| compound | space group | case | method | remark | result | observed |
|---|---|---|---|---|---|---|
| Heusler Co2HfSn | Fm-3m | - | r2SCAN | - | atomic volume 15.1 Å3/atom | volume 15.03 Å³/atom (diffraction) |
| NaMg₂Nb₃WRu | P4/nmm | - | r2SCAN | - | atomic volume 19.6 Å3/atom | - |
| β-SeO₂ | Pmc2₁ | - | HSE06 | - | computed energy band gap 5.20 eV | - |
| CaLa₄CeNb₆O₂₄ | P1̄ | - | r2SCAN | - | net spin moment 0.00 μB per atom | - |
| LiNi₇Mo₈O₃₂ | P2 | - | r2SCAN | - | volumetric mass density 5.63 g cm⁻³; energy above the convex hull of competing phases 15 meV/atom; atomisation energy per atom 5.39 eV per atom; electronic density of states at the Fermi level N(E_F) 0.21 per eV per atom | - |
| Mg₅SnV₁₂O₃₆ | C2/m | (201̄)-oriented surface | r2SCAN | - | surface energy 0.67 J m⁻² | - |
| Zr₂SnO₂ | I4/mmm | - | r2SCAN | - | net spin moment 0.00 μB per atom | - |
| K2MgP2S6 | P21/c | - | r2SCAN+rVV10 | - | atomic volume 25.1 Å3/atom | - |
| Ba₆Ga₁₀Al₂O₂₃(O₂) | C2 | - | r2SCAN | - | atomic volume 15.4 Å3/atom | - |
| Ba₂Fe₂OSe₂F₂ | I4/mmm | - | r2SCAN | - | ΔE_f -2.31 eV per atom | - |
| WSi₂N₄ | P6₃/mmc | - | r2SCAN+rVV10 | - | volumetric mass density 6.75 g cm⁻³; energy above the convex hull of competing phases 6 meV/atom; atomisation energy per atom 6.47 eV per atom | - |
| PrGeBO₅ | P3₁ | - | HSE06 | 4f levels left out | computed energy band gap 6.04 eV | - |
| ZrSn₃O₈ | P2/m | - | r2SCAN | - | volumetric mass density 6.47 g cm⁻³; energy above the convex hull of competing phases 20 meV/atom; atomisation energy per atom 5.50 eV per atom | - |
| TeSe₅ | C2 | H in an interstitial position (Hᵢ) | the study of a defect (r2SCAN+rVV10, against HSE06's band edges) | - | energy of formation of the defect with the Fermi energy at the gap centre, in the growth limit that favours it 1.59 eV | - |
| CaGd₂O₄ | Fd3̄m | - | r2SCAN | - | shear modulus G 46 GPa; Young's modulus (Y) 122 GPa | - |
| B1 MnO | - | - | r2SCAN+U | - | atomic volume 10.9 Å3/atom | volume 10.98 Å³/atom (diffraction) |
| CsCl-type IrGa | Pm3̄m | (210)-oriented surface | r2SCAN | - | work function φ 4.73 eV | - |
| BN | P63mc | - | r2SCAN+rVV10 | - | smallest principal effective mass of holes 0.86 mₑ; largest principal effective mass of holes 1.24 mₑ; absolute VBM offset between spin channels 0.00 eV; energy separation between the highest and second-highest valence bands at the VBM k-point 0.00 eV | - |
| V₇Mn₆Fe₂ | P2/m | (101)-oriented surface | r2SCAN | - | surface energy 2.43 J m⁻² | - |
| In₂Ti₄N₃ | R3̄m | - | r2SCAN | - | shear modulus G 98.3 GPa; Young's modulus (Y) 246 GPa | - |
| CaY₂O₂ | I4/mmm | - | r2SCAN+rVV10 | - | elongation of the Wulff shape 1; flatness of the Wulff construction 1.22; ⟨γ⟩_Wulff 0.80 J m⁻²; 5 nm particle formation energy -2.360 eV per atom | - |
| Co₂NiSn₃ | Cmmm | - | r2SCAN | - | shear modulus G 63 GPa; Young's modulus (Y) 159 GPa | - |
| RbScZr₂O₆ | P3̄1m | - | r2SCAN | - | atomic volume 18.4 Å3/atom | - |
| Ca₂Fe₂N₃ | C2/m | - | HSE06 | - | computed energy band gap 1.40 eV | - |